Cu5 Ni2(100) slab [#12], film thickness 12.3 Å by DFT (PBEsol) → electronic DOS in a window of about ±0.2 eV centered on the Fermi energy 0.616 states/eV per atom
As1 Ga1 In1 Sb1 [#160] by DFT (PBE) → total density of states (TDOS) at EF 0.103 states/eV per atom
Na1 Nb1 Se2 [#194] by PET-OMAD-S+D3(BJ) (machine-learned potential) → volume 19.0 Å³ per atom [observed: volume = 20.10 Å³/atom (diffraction)]
Ge1 N4 O2 Si2 Zr1 [#1] by SCAN (remark: doubtful: it includes the strain energy of another functional's geometry) → ΔE_mix vs. Cm GeSiN2O and Cm ZrSiN2O 23.24 meV atom⁻¹
Al3 Ni1 [#65] by DFT (PBE) → electronic DOS in a window of about ±0.4 eV centered on the Fermi energy 0.408 states/eV per atom
Hf2 N5 Nb1 Zr2 [#160], Ti-for-Zr substitution (TiZr) (site 2 of 2), 25% Ti doping by DFT (PBE) → unit-cell parameter a 3.198 angstrom, unit-cell edge length c 38.85 angstrom, average bond length at the dopant site (6 nearest neighbors) 2.201 angstrom, relative change in mean atomic volume -2.041 %
Ge1 Se2 [#164], 2D sheet, 2 layers thick by rev-vdW-DF2 → electronic DOS in a window of about ±0.2 eV centered on the Fermi energy 0.285 states/eV per atom
Li1 Na1 Nb1 O6 Ta1 [#146] by RPBE (remark: doubtful: it includes the strain energy of another functional's geometry) → ΔE_mix vs. R3 Li2TaNbO6 and R3 Na2TaNbO6 16.39 meV atom⁻¹
Ga2 In2 Se3 Te1 [#156], Ge-for-Ga substitution (GeGa) (site 1 of 2), 12.5% Ge doping by HSE06+D3(BJ) (remark: doubtful) → net spin magnetisation per cell 0.000 Bohr magnetons, maximum local spin moment 0.000 Bohr magnetons
C6 Hf2 Si3 Ti1 [#8] by DFT (PBE) → ω_max(Γ) of the simulation cell 755.3 1/cm, ΔE_mix vs. R3m HfSiC2 and R3m TiSiC2 -2.270 meV atom⁻¹
W3MoGeSi7 [Pmm2], neutral Ge-on-Si antisite (site 1 of 5), 24-atom cell by LAK → electronic DOS in a window of about ±0.4 eV centered on the Fermi energy 0.099 states/eV per atom
Al2 As1 Ga2 Sb3 [#160] by DFT (LDA) (remark: doubtful) → electronic DOS in a window of about ±0.4 eV centered on the Fermi energy 0.039 states/eV per atom